First-principles data

| crystal | space group | case | method | remark | result | measured |
|---|---|---|---|---|---|---|
| ScNiSb | F-43m | on the lattice of HoNiSb | DFT-PBEsol | - | highest spin magnetic moment among all atomic sites 0.000 μB | - |
| tetragonal Ca₂MgMoO₆ | I4/m | - | DFT-PBE | without LO-TO splitting | top zone-centre optical mode 795 cm-1 | - |
| Ag2Mn3VO8 | R-3m | - | PBE+U | - | density of states N(E) averaged over approximately EF ± 0.4 eV 0.193 states/eV per atom; electron spin polarization in an energy window around EF 99.59 %; highest spin magnetic moment among all atomic sites 3.591 μB | - |
| SiC7 | P-43m | +2.4% biaxial strain in the (001) plane, other dimensions held | DFT-PBE | without LO-TO splitting | top zone-centre optical mode 1164 cm-1 | - |
| trigonal Ti₂Si₃C₅ | P3m1 | - | SevenNet-0 (machine-learned potential) | - | K0 211 GPa | - |
| rhombohedral Cr₂O₃ | R3̄c | +1.5% uniaxial strain along [11-20] | DFT-PBEsol | - | highest spin magnetic moment among all atomic sites 2.123 μB; strain energy per atom 1.194 meV atom⁻¹; uniaxial stress σ (positive in tension) 2.839 GPa | unstrained Cr2O3 (corundum, R-3c): ordered moment 2.8 μB (for Cr, neutron diffraction) |
| rhombohedral CoPt₂Cu₂ | R3m | +1.5% uniaxial strain along [11-20] | DFT-PBEsol | - | cell parameter along the c axis 31.43 Å; crystal density 14.71 g cm⁻³; mean nearest-neighbor separation 2.569 Å; shortest Pt nearest-neighbour distance 2.591 Å; maximum first-shell Pt–neighbour separation r_max 2.705 Å; mean transverse strain ε_trans -0.465 % | - |
| alpha-Sr₂VO₄ | I4/mmm | +1.5% biaxial strain in the (110) plane | PET-OMat-S (machine-learned potential) | - | strain energy per atom 4.534 meV atom⁻¹; mean in-plane stress σ∥ (positive = tensile) 3.358 GPa | - |
| monoclinic Ge₃Si₃N₈ | C2 | - | DFT-PBE | doubtful | hole eff. mass (directional harmonic avg.) 1.429 m₀ | - |
| tetragonal ScInN₂ | P4/mmm | - | PW91 | - | minimum optical phonon frequency ω_min at the Γ point (imaginary modes negative) 146.0 cm-1 | - |
| tetragonal Zr₂TiN₃ | I4/mmm | - | DFT-PBEsol | - | density of states N(E) averaged over approximately EF ± 0.2 eV 0.379 states/eV per atom; direction-averaged ωp 7.200 eV; bare in-plane plasma frequency ωp,ab 7.845 eV; free-carrier plasma energy in the c direction 5.697 eV; ⟨ρλ⟩ (orientational average) 7.470 10⁻¹⁶ Ω m²; ab-plane ρ × λ 6.522 10⁻¹⁶ Ω m² | - |
| CdCo4O5 | I-4m2 | - | PET-OMat-S (machine-learned potential) | - | minimum optical phonon frequency ω_min at the Γ point (imaginary modes negative) 59.45 cm-1 | - |
| tetragonal WSeO₆ | P4mm | - | DFT (r2SCAN) | doubtful: it includes the strain energy of another functional's geometry | formation energy per atom -1.1 eV/atom | - |
| rock salt VC | - | - | GFN1-xTB (tight binding) | - | vL (polycrystal) 7.829 km/s; vt (polycrystal) 4.376 km/s; Debye temperature ΘD from the average sound velocity 703.1 K | - |
| hexagonal ScV₆Sn₆ | P6/mmm | - | DFT-PBE | - | a 5.466 Å; cell parameter along the c axis 9.247 Å | a = 5.474, c = 9.199 Å (single crystal, 295 K, single-crystal X-ray diffraction) |
| tetragonal ZrOS | P4̄m2 | - | PBE0@PBE | - | calculated minimum direct band gap 3.736 eV | - |
| Hg₂Ta₂O₇ pyrochlore | - | - | LDA (VWN) | - | electron band mass 0.20 m₀ | - |
| rhombohedral Cs₂SnBr₃I₃ | R3m | -1% biaxial strain in the (11-20) plane | PET-MAD-S 1.6 (machine-learned potential) | - | strain energy per atom 0.445 meV atom⁻¹; mean in-plane stress σ∥ (positive = tensile) -0.240 GPa | - |
| Al2AsSb | R3m | -3% uniaxial strain along [0001] | DFT-PBEsol | without LO-TO splitting | top zone-centre optical mode 367 cm-1 | - |
| monoclinic Hf₂ZrGeO₈ | Cm | - | DFT (LDA) | - | atomic volume 10 Å3/atom | - |
| rhombohedral TiCu | R3̄m | - | EAM (force field) | doubtful: it relaxed to a cell whose proportions differ from the given one's by over 8% | K0 90 GPa | - |
| Sb2Se2Te | R-3m | +2% biaxial strain in the (0001) plane | PBE0@PBE | - | calculated energy gap 0.8 eV | - |
| tetragonal LaInN₂ | P4/mmm | - | PBEsol+D3(BJ) | - | atomic volume 15 Å3/atom | - |
| YbAu2In | Fm-3m | - | TPSS | - | density of states N(E) averaged over approximately EF ± 0.2 eV 0.369 states/eV per atom; ⟨vF⟩ 10.02 10⁵ m/s | - |
| hexagonal LaPd₅ | P6/mmm | -1.5% biaxial strain in the (0001) plane | DFT (r2SCAN) | - | lattice strain perpendicular to the (0001) planes 1.248 % | - |
| cubic K₃LiO₂ | Pn3̄m | at 8 GPa | DFT (r2SCAN) | - | atomic volume 17 Å3/atom | - |
| monoclinic Zn₂GaAl₃O₈ | Cm | -3% biaxial strain in the (010) plane | DFT (LDA) | - | atomic volume 10 Å3/atom | - |
| hexagonal MnFe₂Pt | P6̄m2 | - | WC | doubtful | calculated energy gap 0.0 eV | - |
| tetragonal BaCaHfTiO₆ | I4̄ | -4.5% biaxial strain in the (001) plane | MACE-MPA-0 (machine-learned potential) | - | atomic volume 12 Å3/atom | - |
| monoclinic VCrSe₂ | C2/m | +1% biaxial strain in the (001) plane | SevenNet-l3i5 (machine-learned potential) | doubtful | strain energy per atom 1.688 meV atom⁻¹; mean in-plane stress σ∥ (positive = tensile) 1.503 GPa | - |
| GeTiO3 | P4mm | - | GLLB-SC | - | hole eff. mass (directional harmonic avg.) 0.699 m₀ | - |
| PbSnO₂ | - | two-dimensional (2D) nanosheet, +2% uniaxial strain in its plane, at right angles to a shortest lattice vector | WC | - | calculated minimum direct band gap 2.568 eV | - |